Experimentally, BaTiS3 (P63/mmc) has a volume of 22.92 Å³/atom (diffraction). PET-MAD-S 1.6 (machine-learned potential) gives BaTiS3 (space group Pm-3m) a volume per atom of 22 Å³/atom.
GGA-PBEsol gives LaZnAlGaGe (space group P4mm) (1 + 1 superlattice) a N(E) within ~0.4 eV of EF of 0.446 states/eV per atom.
HSE06 gives VPdPt4 (space group C2/m) a calculated bandgap energy of 0.0 eV.
r²SCAN gives TaNbN2 (space group Pbcm) (2 + 2 superlattice) a volumetric mass density of 11.79 g/cm^3, an average nearest-neighbour interatomic distance of 2.196 angstrom, a lattice constant a of 5.923 angstrom, a length of lattice vector b of 5.124 angstrom, a unit-cell edge length c of 5.605 angstrom and a Nb–neighbour distance averaged over the 6 closest atoms of 2.222 angstrom.
r²SCAN predicts that GeSi3 (space group I-42d) has a volume per atom of 21 Å³/atom.
r²SCAN gives ScTiAu2 (space group P2/m) (2 + 2 superlattice) a longitudinal wave velocity of the polycrystalline aggregate of 3.829 km s⁻¹, a speed of sound (shear waves, polycrystal) of 1.580 km s⁻¹ and a Debye temperature ΘD from the average sound velocity of 202.8 K.
LDA gives Mg4Y6AlZn (space group P2/m) (1 + 1 superlattice) a calculated bandgap energy of 0.0 eV.
PET-MAD-S 1.6 (machine-learned potential) gives CVMo (space group P-3m1) (2 + 2 superlattice) a volume per atom of 12 Å³/atom.
PET-MAD-S 1.6+D3(BJ) (machine-learned potential) predicts that KRbCu2C4 (space group P4/mmm) (2 + 2 superlattice) has a volume per atom of 23 Å³/atom.
GGA-PBEsol gives half-Heusler YbPtSb a bulk modulus B of 97 GPa.
GGA-PBEsol gives CsBiTe2 (space group R3m) (remark: doubtful) a hole effective mass (harmonic mean over directions) of 1.533 mₑ.
SCAN+rVV10 predicts that Ba3Ca3S5 (space group C2/m) (2 + 2 superlattice) has a N(E) within ~0.4 eV of EF of 0.332 states/eV per atom.
HSE06 predicts that Sc2BiSb (space group P3m1) (4 + 4 superlattice) has a calculated bandgap energy of 0.0 eV.
r²SCAN predicts that YTaIr2Sb2 (space group Pmn21) has a lattice constant a of 4.491 angstrom, a length of lattice vector b of 9.041 angstrom, a unit-cell edge length c of 6.356 angstrom, a volumetric mass density of 11.55 g/cm^3, an average nearest-neighbour interatomic distance of 2.639 angstrom and an Y–neighbour distance averaged over the 10 closest atoms of 3.066 angstrom.
LDA predicts that Mn2Co2SiGe (space group P-3m1) (2 + 2 superlattice) has a ΔEf of -0.3 eV per atom.
r²SCAN gives ordered HgSe0.25Te0.75 (space group P3m1) a volumetric mass density of 7.688 g/cm^3, an average nearest-neighbour interatomic distance of 2.786 angstrom, a lattice constant a of 4.582 angstrom, a unit-cell edge length c of 15.02 angstrom and a Hg–neighbour distance averaged over the 4 closest atoms of 2.810 angstrom.